Computed values

formula  space group  case  theory  result  expt.
KMn3Sb4 (01-12)  P-3m1, No. 164  -  r²SCAN  surface energy per unit area 0.56 J/m²  -
CuSbTe  Pnma, No. 62  -  r²SCAN  theoretical density 6.08 g cm⁻³; ΔE vs. competing phases -9 meV/atom; cohesion energy 2.98 eV per atom; density of states at the Fermi energy 0.03 per eV per atom  -
Mo5P6  P-6m2, No. 187  -  r²SCAN  shear modulus of elasticity 124 GPa; elastic modulus (E) 311 GPa  -
scheelite-type ScVO4  -  -  HSE  calculated min. direct gap 3.97 eV  ScVO4 (I41/amd): optical gap 3.49 eV (77 K, lowest band of the luminescence excitation spectrum)
InBrF2  C2221  (100) surface  r²SCAN  ionization energy (IE) calculated with a semilocal XC functional 8.36 eV; electron affinity (semilocal DFT) 6.25 eV  -
KCa2Au4 (001)  I4/mmm, No. 139  -  r²SCAN  work function 1.53 eV  -
Nb6O (111)  P-1, No. 2  -  r²SCAN  surface energy per unit area 2.35 J/m²  -
KSiON  Cmce, No. 64  -  HSE  calculated band gap 4.37 eV  -
ZrZnGa2 (112)  P4_2/mmc, No. 131  -  r²SCAN  work function 4.41 eV  -
SmPt3Ge (201)  P4/nmm, No. 129  -  RPBE  RPBE-calculated oxygen adsorption energy ΔE_O* 0.51 eV; E_ads of CO (RPBE) -1.07 eV; difference in adsorption energy (O minus CO) calculated with the RPBE functional 1.58 eV  -
InVI3  Cmcm  (010) surface, against: Si  band alignment (HSE06, as a correction to r2SCAN+rVV10)  HSE06 conduction band offset at the most stable surface relative to Si 1.82 eV; hole barrier height from Si (HSE06, most stable facet) -0.34 eV; minimum band offset relative to silicon (HSE06) -0.34 eV  -
In2GaAlO6  P-6m2, No. 187  -  r²SCAN  bulk elastic modulus 203 GPa  -
WC-type NbN  -  -  r²SCAN  theoretical density 8.17 g cm⁻³; cohesion energy 6.94 eV per atom; density of states at the Fermi energy 0.083 per eV per atom  NbN (B1 (NaCl), Fm-3m): density 8.43 g/cm³; NbN (phase not stated): cohesive energy 347 kcal/mol
LaNiRu  Imma  (103) surface  r²SCAN  surface energy per unit area 1.36 J/m²  -
ThAl4C4  I4/m, No. 87  -  r²SCAN  shear modulus of elasticity 113 GPa; elastic modulus (E) 279 GPa  -
Zr30BeIn4Bi18N  P31m, No. 157  -  GGA-PBEsol  calculated band gap 0.00 eV  -
SrLaAlO4 (100)  I4mm, No. 107  -  r²SCAN  surface energy per unit area 1.39 J/m²  -
K2Sb4O11  C2/m, No. 12  -  r²SCAN  theoretical density 4.64 g cm⁻³; ΔE vs. competing phases 0 meV/atom; cohesion energy 4.20 eV per atom  -
Bi2Mg3O6  C2/m  -  DD-RSH-CAM with spin-orbit coupling  calculated lowest direct band-to-band transition energy minus band gap in DD-RSH-CAM 0.25 eV  -
CuCd2Zn4AlS8  P-42m, No. 111  -  r²SCAN  magnetic moment 0.00 Bohr magnetons per atom  -
LiCaCuZrF8  I-4  -  HSE  theoretical density 3.98 g cm⁻³; ΔE vs. competing phases 65 meV/atom  -
Ge3Mo2O12  P2/m, No. 10  -  r2SCAN+rVV10  formation enthalpy -1.90 eV per atom  -
Al2GeO5  Pnnm  -  HSE  calculated min. direct gap 5.70 eV  -
Li3SbSe4 (201)  Pna2_1, No. 33  -  r2SCAN+rVV10  surface energy per unit area 0.36 J/m²  -